First-principles data

## YSc4AlGaN7 (Cm)
GGA-PBE results
remark: doubtful: it includes the strain energy of another functional's geometry
E$_f$: -1.4 eV/atom

## AuAl (0 1 0) (P2$_1$/m, monoclinic), 8.7 Å film
DFT-LDA results
near-Fermi-level density of states (DOS, window half-width ≈ 0.4 eV): 0.329 states/eV per atom

## SnPtS$_2$Se$_2$ (Pm, monoclinic), 2D sheet, 3 layers
PBE+D3(BJ) results
cleavage energy: 0.5 J m⁻²

## BiSb$_3$Se$_3$Te$_3$ (Pm, monoclinic), 2D sheet, 3 layers
HSE06@PBE results
remark: doubtful
ionisation energy: 4.5 eV

## ordered Ga$_{0.2}$Al$_{0.8}$As$_{0.6}$Sb$_{0.4}$ (Cm, monoclinic)
HSE06@PBE results
theoretical largest E$_g$ near the Fermi energy: 0.975 eV
theoretical occupied-unoccupied gap: 0.975 eV

## YRh$_2$ (Fd$\bar{3}$m, cubic), V$_{\mathrm{Rh}}^{0}$ center, 24-atom cell
GGA-PBEsol results
average outward displacement of the defect's nearest neighbors: -0.004 Å
maximum displacement of a host atom from its unrelaxed position: 0.027 Å

## aluminum (Al), (110)-cut slab, about 7 Å thick
PW91 results
near-Fermi-level density of states (DOS, window half-width ≈ 0.2 eV): 0.392 states/eV per atom

## NbMoS$_2$Se$_2$ (Pm, monoclinic)
r²SCAN+D3(BJ) results
theoretical density: 5.688 g/cm3
nearest-neighbor distance averaged over all atoms: 2.459 Å
unit-cell parameter a: 5.757 Å
length of lattice vector b: 3.326 Å
c-axis length: 12.53 Å
∠(a, c) of the conventional cell: 90.53 deg

## Ga$_3$AlN$_3$As (P3m1, trigonal), V$_{\mathrm{Ga}}^{0}$ center (next to 3 N), 32-atom cell, from the pure elements
PET-OMat-S (machine-learned potential) results
ΔE$_f$: 0.2 eV

## ordered Hg$_{0.5}$Zn$_{0.5}$Se$_{0.5}$Te$_{0.5}$ (P3m1, trigonal)
HSE03 results
theoretical bandgap energy: 0.4 eV

## Bi$_2$TeI (R$\bar{3}$m, rhombohedral), Cl$_{\mathrm{Te}}$ center, 12.5% Cl
PBE+D3(BJ) results
remark: doubtful: the moment doesn't fit the electron count, so bands are partly filled on this k-mesh
M$_{tot}$ per cell: 0.554 μ_B
maximum local spin moment: 0.043 μ_B

## ordered GaSe$_{0.75}$S$_{0.25}$ (P3m1, trigonal), Ge$_{\mathrm{Ga}}$ center (site 3 of 4), under -2.4% of biaxial strain in the (0001) plane, 1 in 16
PBE+rVV10L results
remark: doubtful: the moment doesn't fit the electron count, so bands are partly filled on this k-mesh
theoretical largest E$_g$ near the Fermi energy: 0.483 eV
theoretical occupied-unoccupied gap: 0.000 eV

## CoCu4 (C2/m), (100) surface, 14.6 Å film
GGA-PBEsol results
theoretical bandgap energy: 0.0 eV

## Hf2Zr2N3 (R3m), (11-20) surface, 8.0 Å film
GGA-PBE results
surface energy per unit area: 2.2 J m⁻²

## osmium (Os) (P6$_3$/mmc, hexagonal)
GGA-PBE results
near-Fermi-level density of states (DOS, window half-width ≈ 0.2 eV): 0.614 states/eV per atom
mean Fermi velocity ⟨v$_F$⟩: 7.736 10⁵ m/s

## GaBP2 (R3m), neutral P vacancy (next to 3 B and 1 Ga), under +1% of biaxial strain in the (0001) plane ({111} on the underlying cubic axes), 28-atom cell
DFT-LDA results
remark: doubtful
M$_{tot}$ per cell: 0.000 μ_B
maximum local spin moment: 0.000 μ_B

## CsCaYTe$_3$ (Cmcm, orthorhombic), Bi$_{\mathrm{Te}}$ center (4-fold site), 1 in 18
r²SCAN+rVV10 results
M$_{tot}$ per cell: 1 μ_B
maximum local spin moment: 0.348 μ_B

## SnSSe (P3m1, trigonal), 2D sheet, 3 layers
DFT-LDA results
theoretical bandgap energy: 0.8 eV
experimental value: SnSSe (alloy, P-3m1): band gap = 1.59 eV (nanostructure, diffuse reflectance)

## Ga$_3$P$_2$N (Cmc2$_1$, orthorhombic)
PET-OMat-S (machine-learned potential) results
average volume per atom: 17 Å3/atom

## AlB5N6 (Cm), Se substituting for N (site 2 of 6), 1 in 18
rVV10 results
theoretical largest E$_g$ near the Fermi energy: 0.838 eV
theoretical occupied-unoccupied gap: 0.838 eV

## tantalum mononitride (TaN), (11$\bar{2}$0)-cut slab, about 9 Å thick, with V for the outermost Ta
GGA-PBEsol results
near-Fermi-level density of states (DOS, window half-width ≈ 0.2 eV): 0.349 states/eV per atom
spin polarization ratio near the Fermi energy: 1.96 %

## ordered Hf$_{0.5}$Ti$_{0.5}$SiO$_4$ (Immm, orthorhombic)
HSE03 results
theoretical bandgap energy: 2.7 eV

## ordered Ba$_{0.75}$Sr$_{0.25}$ (P6$_3$/mmc, hexagonal), H$_{\mathrm{i}}^{0}$ center, 24-atom cell
GGA-PBEsol results
maximum displacement of a host atom from its unrelaxed position: 0.137 Å

## TiInO3 (R3c)
RPBE results
near-Fermi-level density of states (DOS, window half-width ≈ 0.4 eV): 0.478 states/eV per atom
spin polarization ratio near the Fermi energy: 60.54 %
maximum local spin moment: 0.606 μ_B